Crystal  Space group  System  Theory  Remark  Result  experimental value
trinickel tellurate (Ni3TeO6)  No. 148  gap: HSE06, wavelength: 589, thickness: 500  r2SCAN+U with independent particles and HSE06's gap, where absorption reaches 1 per μm  by direct transitions alone, 0.74 eV above the indirect gap  photon energy at α = 1 × 10⁴ cm⁻¹ 4.32 eV  -
TlNbB2O6  No. 31  -  r2SCAN+rVV10  -  formation energy from the elements -2.49 eV per atom  -
D019 ZrNi3  -  -  DFT-PBE  -  magnetic moment 0.00 μ_B/atom  -
γ-CHBr3  -  -  r2SCAN+rVV10  -  density ρ 3.63 g/cm^3; energy above the convex hull of competing phases 144 meV/atom; cohesion energy 2.86 eV per atom  -
LiVTe2  No. 12  double counting: fixed, kelvin: 600  PBEsol+DMFT at 600 K with a fixed double counting, paramagnetic  -  DMFT gap in the paramagnetic phase 0.0 eV; DMFT quasiparticle mass enhancement m*/m_b 4.4; DMFT electronic specific heat coefficient per formula unit 62.8 mJ/(mol K²); largest persistent on-site moment along one axis in the paramagnetic DMFT solution 2.4 μ_B; largest instantaneous local magnetic moment along one axis from DMFT 2.73 μ_B  -
LiSbBr6  No. 148  -  r2SCAN+rVV10  -  formation energy from the elements -0.74 eV per atom  -
MnCu  Pnma  -  DFT-r2SCAN  -  magnetic moment 0.00 μ_B/atom  -
Be3B2O3N2  Cmc21  -  DFT-PBE  -  volume 6.5 Å3/atom  -
VMn6Ge6  No. 71  -  DFT-r2SCAN  -  volume 13.9 Å3/atom  -
Cs3VBr2Cl3  No. 63  -  r2SCAN+U  -  largest atom-resolved magnetic moment 2.42 μ_B; saturation magnetization 0.00 T; energetic preference for ferromagnetism over the lowest-lying alternative ordering -122 meV per magnetic atom  -
arsenolite (arsenic(III) oxide)  -  -  DFT-HSE06  -  computed VBM–CBM gap 5.40 eV  band gap 4.0 eV (senarmontite type)
KMn3O6  No. 11  -  DFT-r2SCAN  -  formation energy from the elements -2.08 eV per atom  -
LaCu5Ga3  No. 63  -  DFT-r2SCAN  -  formation energy from the elements -0.28 eV per atom  -
NaLi2AuO2  No. 72  -  HSE06+D3  -  computed minimum vertical gap between the valence and conduction bands 2.64 eV; density ρ 6.72 g/cm^3  -
Ti2WOs3Si3  No. 46  -  DFT-PBE  -  volume 14.4 Å3/atom  -
Be18Al2SiC11  No. 164  -  DFT-r2SCAN  -  energy above the convex hull of competing phases 18 meV/atom  -
LiFe2F6  C2/m  -  r2SCAN+U  -  density ρ 3.77 g/cm^3; energy above the convex hull of competing phases 27 meV/atom  -
ordered Li2Zr0.5Ti0.5N2  No. 8  -  DFT-HSE06  -  magnetic moment 0.00 μ_B/atom  -
L-SbOF  Pnma  -  DFT-r2SCAN  -  volume 16.9 Å3/atom  volume 16.62 Å³/atom (diffraction)
CuNiF5  No. 5  -  r2SCAN+U  -  formation energy from the elements -1.92 eV per atom  -
Ca2CrO4  Pnma  -  r2SCAN+U  -  volume 14.4 Å3/atom  -
monoclinic cerium orthoniobate  -  -  DFT-r2SCAN  the magnetic order is undecided  magnetic moment 0.17 μ_B/atom  -
CdFeF4  No. 88  -  r2SCAN+U  -  computed minimum vertical gap between the valence and conduction bands 1.68 eV  -
BaTbCuS3  No. 63  -  DFT-HSE06  4f levels left out  computed minimum vertical gap between the valence and conduction bands 2.32 eV  -
lithium lanthanum orthosilicate (LiLaSiO4)  No. 9  -  DFT-r2SCAN  -  density ρ 4.54 g/cm^3; energy above the convex hull of competing phases -1 meV/atom; cohesion energy 6.31 eV per atom  -
ordered Na0.5Li0.5GaS2  No. 82  -  DFT-HSE06  -  computed minimum vertical gap between the valence and conduction bands 4.07 eV  -
MnRhSb  No. 129  -  DFT-PBE  -  density ρ 8.74 g/cm^3; energy above the convex hull of competing phases 121 meV/atom; cohesion energy 4.30 eV per atom; DOS at E_F 0.58 per eV per atom  -
Al(SO4)F  No. 15  -  DFT-HSE06  -  formation energy from the elements -2.28 eV per atom  -
Ba2CeO4  No. 74  -  DFT-r2SCAN  -  density ρ 5.43 g/cm^3; energy above the convex hull of competing phases 89 meV/atom; cohesion energy 5.93 eV per atom  -
BaSc2OF6  No. 127  -  DFT-r2SCAN  -  volume 14.3 Å3/atom  -
Be4AlC2N  No. 156  -  diffusion Monte Carlo on cohesion (with LDA's fixed nodes)  -  DMC cohesive energy 5.17 eV per atom  -
KAsSe2  No. 9  -  DFT-HSE06  -  computed VBM–CBM gap 2.35 eV  -